* Nb₂BaO₆ (space group C2/m, No. 12), -2.4% axial strain in the [001] direction: GGA-PBEsol mean atomic volume 15.2 Å3/atom; vs experiment: unstrained Nb2BaO6 (P21/c): volume = 13.86 Å³/atom (diffraction)
* NiCN₂ (space group P6̄m2, No. 187), at a pressure of 8 GPa: PET-OMat-S (machine-learned potential) mean atomic volume 9.3 Å3/atom; vs experiment: NiCN2 (P63/mmc) at ambient pressure: volume = 9.98 Å³/atom (293 K, diffraction)
* Al₃InSc₂N₆ (space group P3̄m1, No. 164): GAM mean atomic volume 10.3 Å3/atom
* Zn₃CuTe₄ (space group P4̄3m, No. 215), ε_biax = +1% in the (110) plane: DFT-LDA mean atomic volume 26.7 Å3/atom
* Ba2LuPO6 (space group Fm-3m): HISS+SOC mean atomic volume 12.4 Å3/atom
* MgSn2S3 (space group I4/mmm): PET-OMAD-S (machine-learned potential) mean atomic volume 22.1 Å3/atom
* B₂Al₂PAs₃ (space group Cm, No. 8): PET-OMat-S+D3(BJ) (machine-learned potential) mean atomic volume 17.5 Å3/atom
* Zn₂La₂Ba (space group Cmmm, No. 65): GGA-PBEsol mean atomic volume 30.5 Å3/atom
* Sc₂SiSe (space group C2/m, No. 12): PET-OMat-S (machine-learned potential) mean atomic volume 20.7 Å3/atom
* PdF₃ (space group R3̄c, No. 167): MACE-MPA-0 (machine-learned potential) mean atomic volume 14.6 Å3/atom; vs experiment: volume = 12.78 Å³/atom (diffraction)
* In₆NP₄As (space group R3, No. 146), ε_biax = -2% in the (0001) plane: SevenNet-l3i5+D3(BJ) (machine-learned potential) mean atomic volume 23.1 Å3/atom
* Hf2TaV3N6 (space group R32): SevenNet-l3i5 (machine-learned potential) mean atomic volume 10.2 Å3/atom
* CuZr₃ (space group P4/mmm, No. 123): optB86b-vdW mean atomic volume 19.9 Å3/atom
* Cu₂Sb (space group Fm3̄m, No. 225): r²SCAN mean atomic volume 18.2 Å3/atom; vs experiment: Cu2Sb (P4/nmm): volume = 16.28 Å³/atom (diffraction)
* CdCN₂ (space group R3̄m, No. 166), ε_biax = +1.5% in the (112̄0) plane: GGA-PBEsol mean atomic volume 13.3 Å3/atom; vs experiment: unstrained CdCN2 (R-3m): volume = 13.10 Å³/atom (diffraction)
* InIrZrMg (space group F4̄3m, No. 216): TM mean atomic volume 17.7 Å3/atom
* AuRbO₂ (space group Cmcm, No. 63): PBEsol+D3(BJ) (remark: doubtful: it relaxed to a cell whose proportions differ from the given one's by over 8%) mean atomic volume 19.9 Å3/atom; vs experiment: volume = 20.89 Å³/atom (diffraction)
* ordered Ba₀.₅Sr₀.₅IrGe₃ (space group Amm2, No. 38): optPBE-vdW mean atomic volume 21.5 Å3/atom
* Pt₃Mo (space group P4/mmm, No. 123): r²SCAN mean atomic volume 15.3 Å3/atom
* ordered In₀.₄Ga₀.₆As₀.₂Sb₀.₈ (space group R3m, No. 160): GGA-PBEsol mean atomic volume 29.7 Å3/atom
* ThCs₂Br₂Cl₃I (space group Fmm2, No. 42): GGA-PBEsol mean atomic volume 38.3 Å3/atom
* Pt₈Mn (space group I4/mmm, No. 139): GGA-PBEsol mean atomic volume 14.8 Å3/atom
* half-Heusler AlLiGe: r²SCAN mean atomic volume 17.7 Å3/atom; vs experiment: volume = 17.81 Å³/atom (293 K, diffraction)
* Al2InP3 (space group P6322): HSE mean atomic volume 17.7 Å3/atom
* PdNb₂Si₂ (space group Immm, No. 71): r²SCAN+SOC mean atomic volume 15.2 Å3/atom
* ordered Mg₀.₂Cd₀.₄Zn₀.₄Te (space group I4̄m2, No. 119): vdW-DF3-opt2 mean atomic volume 32.1 Å3/atom
* HfSc₂N (space group Immm, No. 71), ε_biax = +1.2% in the (001) plane: HSE mean atomic volume 18.5 Å3/atom
* GaLiO₂ (space group I4₁/amd, No. 141): GGA-PBEsol mean atomic volume 8.7 Å3/atom; vs experiment: GaLiO2 (Pna21): volume = 10.75 Å³/atom (diffraction)
* ordered Sr₀.₅Ca₀.₅O (space group P4/mmm, No. 123): r²SCAN-L mean atomic volume 15.6 Å3/atom
* LiIrTe2 (space group P63/mmc): r²SCAN mean atomic volume 24.4 Å3/atom
* AlPS₂TeSe (space group P1, No. 1), 1/1 superlattice: PET-OMAD-S (machine-learned potential) mean atomic volume 25.4 Å3/atom
* AgRbSb₂S₄ (space group C2, No. 5): HSE mean atomic volume 31.9 Å3/atom